First-principles data

When Hf$_{3}$Ta$_{2}$CrN$_{6}$ (P3m1) is calculated with GGA-PBEsol, the cell volume per atom is 10.6 Å³ per atom.
When In$_{4}$Al$_{2}$N$_{3}$P$_{3}$ (P3m1) is calculated with r²SCAN, the cell volume per atom is 18.6 Å³ per atom.
When sodium chloride is calculated with GGA-PBEsol, the cell volume per atom is 22.1 Å³ per atom. In the lab, it shows a volume of 22.42 Å³/atom (295 K, diffraction).
We ran MACE-MPA-0 (machine-learned potential) on CaAs (P$\bar{6}$2m) (+0.5% uniaxial strain along [0001]) and found that its cell volume per atom is 26.6 Å³ per atom. Measurements on unstrained CaAs (P-62m) find a volume of 26.39 Å³/atom (diffraction).
When TiAg (Pm$\bar{3}$m) is calculated with GGA-PBEsol, the cell volume per atom is 16.9 Å³ per atom. Experimentally, TiAg (P4/mmm) has a volume of 17.17 Å³/atom (diffraction).
When Zr$_{2}$PtS$_{6}$ (P$\bar{3}$m1) is calculated with vdW-DF3-opt1, the cell volume per atom is 20.7 Å³ per atom.
We ran SevenNet-0 (machine-learned potential) on InGa$_{3}$Al$_{4}$N$_{2}$As$_{6}$ (Cm) and found that its cell volume per atom is 22.2 Å³ per atom.
When C$_{6}$H$_{12}$S$_{2}$ (P$\bar{1}$) is calculated with HSE06+D3(BJ), the cell volume per atom is 10.1 Å³ per atom.
When BaSeP$_{2}$O$_{8}$ (C2/m) (-1.5% biaxial strain in the (001) plane) is calculated with r²SCAN, the cell volume per atom is 13.6 Å³ per atom.
When Ti$_{3}$AlN (Pm$\bar{3}$m) (+1.2% uniaxial strain along [001]) is calculated with MACE-MPA-0 (machine-learned potential), the cell volume per atom is 14.1 Å³ per atom.
When beta-Zn2V2O7 (C2/m) is calculated with r²SCAN, the cell volume per atom is 12.1 Å³ per atom. When it is measured, the volume is 12.71 Å³/atom (diffraction).
We ran DFT-LDA on Mn$_{2}$FeSi (I4/mmm) and found that its cell volume per atom is 10.3 Å³ per atom.
We ran GGA-PBEsol on RuGe4 (P3121) and found that its cell volume per atom is 17.1 Å³ per atom.
When Ag1 Cu1 Na2 Te2 (P-6m2, hexagonal) is calculated with SevenNet-0 (machine-learned potential), the cell volume per atom is 26.5 Å³ per atom.
When InGa$_{3}$PSb$_{3}$ (Amm2) (+1.5% biaxial strain in the (100) plane) is calculated with GGA-PBEsol, the cell volume per atom is 28.3 Å³ per atom.
We ran GGA-PBEsol on Ti$_{2}$Mn$_{2}$Ir$_{2}$AlGe (P$\bar{4}$m2) and found that its cell volume per atom is 13.1 Å³ per atom.
When Sr$_{2}$RuAuZn$_{6}$ (C2/m) is calculated with PET-MAD-S 1.6 (machine-learned potential) (remark: doubtful), the cell volume per atom is 22.0 Å³ per atom.
We ran rev-vdW-DF2 on sulfur (C222$_{1}$) and found that its cell volume per atom is 24.1 Å³ per atom. As measured, S (Fddd) has a volume of 25.76 Å³/atom (298 K, diffraction).
When WRu$_{2}$Al$_{6}$ (Fmmm) is calculated with r²SCAN, the cell volume per atom is 14.2 Å³ per atom.
We ran r²SCAN on Nb$_{3}$HfO$_{8}$ (Pmmm) and found that its cell volume per atom is 12.0 Å³ per atom.
We ran rev-vdW-DF2 on AuAg2S2 (I4/mmm) and found that its cell volume per atom is 20.4 Å³ per atom.
We ran LAK on post-perovskite magnesium metasilicate and found that its cell volume per atom is 8.2 Å³ per atom. As measured, MgSiO3 (Pbca) has a volume of 10.40 Å³/atom (diffraction).
We ran DFT-LDA on PdTl2F6 (P-3m1) and found that its cell volume per atom is 14.3 Å³ per atom.
We ran PET-OMat-S (machine-learned potential) on NiGaSe$_{2}$ (P$\bar{4}$m2) and found that its cell volume per atom is 21.7 Å³ per atom.
We ran HSE on Ta4NbW5 (P4/mmm) and found that its cell volume per atom is 16.7 Å³ per atom.
When NbV$_{4}$Rh (F$\bar{4}$3m) (+3% uniaxial strain along [001]) is calculated with r²SCAN, the cell volume per atom is 14.3 Å³ per atom.
When W$_{5}$Ta (P4/mmm) (+2% biaxial strain in the (001) plane) is calculated with GGA-PBEsol, the cell volume per atom is 16.3 Å³ per atom.
We ran PET-MAD-S 1.6+D3(BJ) (machine-learned potential) on MgZnO$_{2}$ (C2/m) and found that its cell volume per atom is 9.4 Å³ per atom.
When InBi (P4/mmm) is calculated with PET-OMAD-S (machine-learned potential), the cell volume per atom is 28.4 Å³ per atom. Experiment gives InBi (P4/nmm) a volume of 29.88 Å³/atom (diffraction).
We ran GGA-PBEsol on hcp Al (P63/mmc) and found that its cell volume per atom is 16.3 Å³ per atom. As measured, Al (Fm-3m) has a volume of 16.60 Å³/atom (diffraction).
When SrPtH4 (Immm) is calculated with HISS, the cell volume per atom is 12.3 Å³ per atom.
When CsBe$_{4}$As$_{3}$ (P4/mmm) is calculated with r²SCAN, the cell volume per atom is 18.9 Å³ per atom.